DFT results

Compound, Symmetry, Case, Method, Remark, Computed band gap [eV], experimental value
ordered AlAs₀.₃₇₅Sb₀.₆₂₅, #160, ordered R3m structure with 38% unlike-atom pairs, hybrid DFT (HSE06), -, 1.11, -
Pb3Sn2CdTe6, C2/m, at 1 GPa, hybrid DFT (HSE06), -, 0.34, -
Ba₂PtO₂F₂, #139, ε_biax = -3.6% in the (110) plane, DFT-LDA, -, 0.00, -
BaPbTa2O6, P4/mmm, -, hybrid DFT (HSE06), -, 0.00, -
Sb₄MnSe₈, #166, -, vdW-DF-cx, -, 0.00, -
wurtzite ZnO, P63mc, +2.25% shear strain between [11-20] and [1-100], hybrid DFT (HSE06), -, 2.45, "unstrained ZnO (P63mc): band gap = 3.37 eV (powder, 10 K, photoluminescence)"
TiSnTaS6, R3, +0.8% biaxial strain in the (0001) plane, HSE06+D3(BJ), -, 0.00, -
RhFe₃, #59, -, DFT (PBEsol), doubtful, 0.00, -
rocksalt cadmium oxide, -, "(001) in-plane biaxial strain of +2%, no out-of-plane cell relaxation", revTPSS, -, 0.00, unstrained CdO (Fm-3m): optical gap = 2.2 eV
In₄Al₃N₇, #160, -, CAM-B3LYP+SOC, -, 5.44, -
ordered NaAlSe₀.₅S₁.₅, #5, -, hybrid DFT (HSE06), -, 4.41, -
LiSbO₂, #11, -, r²SCAN+D3(BJ), -, 3.47, -
PZO, #38, -1.5% strain applied along the [001] axis, DFT (PBEsol), -, 2.57, -
NbSn₂S₃Se₃, #146, at 4 GPa, PBEsol+DMFT, -, 0.00, -
C4H8N2O2Se, P-1, -1% biaxial strain in the (010) plane, HSE06+D3, -, 3.42, -
YScInN₃, #44, -1.5% strain applied along the [001] axis, hybrid DFT (HSE06), -, 2.30, -
KLiCd₃O₄, #8, same cell size and shape as KLiZn₃O₄, PBEsol+D3, -, 0.77, -
Sr₃HgSb₂O₉, #164, -, DFT (r2SCAN), -, 0.23, -
CaTaNbFe3, I4/mmm, on the lattice of CaTaNbRu3, hybrid DFT (HSE06), -, 0.00, -
niobium monoxide, #119, -, HISS, -, 0.00, "NbO (Pm-3m): band gap = 0 eV (a metal, no gap)"
GaAl₃BP₅, #160, ε_biax = -0.5% in the (10-10) plane, evGW0@r²SCAN, -, 2.06, -
B2 magnesium oxide, -, -, DFT (PBEsol), -, 2.47, MgO (Fm-3m): band gap = 7.8 eV
VNi3, P63/mmc, -, PBEsol+SOC, -, 0.00, -
Be₈CoIrAl₂, #115, at 3 GPa, DFT (PBEsol), -, 0.45, -